Ga1 N3 Sc2 [I4/mmm] (uniaxial [001] strain of -3.6%) was studied in DFT-PBEsol, where its energy relative to the unstrained cell equals 14.42 meV/atom and its uniaxial stress, positive in tension equals -12.36 GPa.

Within DFT-PBEsol, cubic GeTe [Fm-3m] is found to have a volume of 25.6 Å³ per atom. In experiments on it, the volume is 27.16 Å³/atom (diffraction).

VSi [Cmmm] (on the lattice of TiSi) was studied in AM05, where its density of states within about 0.2 eV of the Fermi level equals 0.976 states/eV per atom.

O4 Si1 Sn1 [Cmmm] (under biaxial strain of +1% in the (010) plane) was studied in DFT-PBEsol (remark: without LO-TO splitting), where its top optical phonon equals 807 cm⁻¹.